Calculated properties

Co$_{6}$ZrSiGe$_{5}$ [P6mm] ((0001) plane strained biaxially by +3%) was studied in MACE-MPA-0 (machine-learned potential), where its volume equals 13.7 Å³ per atom.
AgInAsCl [I2$_{1}$2$_{1}$2$_{1}$] ((001) plane strained biaxially by -2%) was studied in DFT-PBE, where its volume equals 29.2 Å³ per atom.
Within PET-MAD-S 1.6 (machine-learned potential), S (sulphur) [Pm$\bar{3}$m] is found to have a volume of 17.1 Å³ per atom. In the lab, S (Fddd) shows a volume of 25.76 Å³/atom (298 K, diffraction).
Within GFN1-xTB (tight binding), SnGe [P6$_{3}$mc] is found to have a volume of 28.3 Å³ per atom.
SnS$_{2}$ (tin(IV) sulfide) [I4/m] (uniaxial [001] strain of +1.5%) was studied in SevenNet-0 (machine-learned potential), where its volume equals 28.1 Å³ per atom.
Within MACE-MPA-0 (machine-learned potential), bcc molybdenum (pressure: 20 GPa) is found to have a volume of 14.8 Å³ per atom. As measured, Mo (Im-3m) at ambient pressure has a volume of 15.59 Å³/atom (diffraction).
Within optB88-vdW, monoclinic Cd4SSeTe2 [Pm] (-1.2% biaxial strain in the (001) plane) is found to have a volume of 31.9 Å³ per atom.
SiSe2 [Ibam] was studied in PBE+D3(BJ), where its volume equals 27.0 Å³ per atom. Experiment gives it a volume of 28.25 Å³/atom (diffraction).
Au$_{3}$Ag$_{2}$Sn [C2/m] ((001) plane strained biaxially by +1.2%) was studied in DFT-PBEsol, where its volume equals 18.1 Å³ per atom.
ScInO$_{3}$ [R32] was studied in RPBE, where its volume equals 13.0 Å³ per atom.
Within DFT (LDA), Y3ScHg4 [Im-3m] is found to have a volume of 23.0 Å³ per atom.
Within MACE-MPA-0+D3(BJ) (machine-learned potential), Sn$_{3}$Ge$_{3}$N$_{8}$ [Imm2] is found to have a volume of 11.6 Å³ per atom.
ilmenite-type lithium tantalate was studied in vdW-DF-cx, where its volume equals 11.2 Å³ per atom. Experiment gives LiTaO3 (R3c) a volume of 10.57 Å³/atom (293 K, diffraction).
Within DFT-PBEsol, alpha-quartz germanium oxide [P3$_{2}$21] is found to have a volume of 13.6 Å³ per atom. Measurements on it find a volume of 13.54 Å³/atom (298 K, diffraction).
Within DFT-PBE, BaPbO$_{3}$ (barium plumbate) [Imma] is found to have a volume of 16.5 Å³ per atom. As measured, it has a volume of 15.44 Å³/atom (diffraction).
Sr2TiZrO6 [P4/mmm] (at 4 GPa) was studied in rigid-ion Morse (force field), where its volume equals 12.9 Å³ per atom.
cubic trivanadium silicide was studied in DFT-PBEsol, where its volume equals 12.6 Å³ per atom. Experimentally, it has a volume of 13.15 Å³/atom (diffraction).
CdZnO2 [Cm] (+1.5% biaxial strain in the (001) plane) was studied in DFT-PBE, where its volume equals 14.8 Å³ per atom.
Within CHGNet 0.3.0 (machine-learned potential), NaCl-type cuprous chloride is found to have a volume of 16.7 Å³ per atom. In experiments on CuCl (P63mc), the volume is 21.25 Å³/atom (diffraction).
Within DFT-PBE, ZnSiN$_{2}$ (zinc silicon nitride) [R3m] ((0001) plane strained biaxially by -3%) is found to have a volume of 10.3 Å³ per atom.
B2 PdCu [Pm$\bar{3}$m] was studied in DFT-r2SCAN, where its volume equals 13.4 Å³ per atom. Measurements on PdCu (Pm-3m) find a volume of 13.34 Å³/atom (diffraction).
Within DFT-PBEsol, Zr$_{3}$Si [P4$_{2}$/n] is found to have a volume of 20.0 Å³ per atom.
Within DFT-PBEsol, HgTe (mercuric telluride) [F$\bar{4}$3m] is found to have a volume of 34.6 Å³ per atom. In experiments on HgTe (F-43m), the volume is 33.85 Å³/atom (diffraction).
Within RPBE+D4, zinc-blende GaP [F-43m] is found to have a volume of 19.7 Å³ per atom. Experiment gives GaP (F-43m) a volume of 20.24 Å³/atom (diffraction).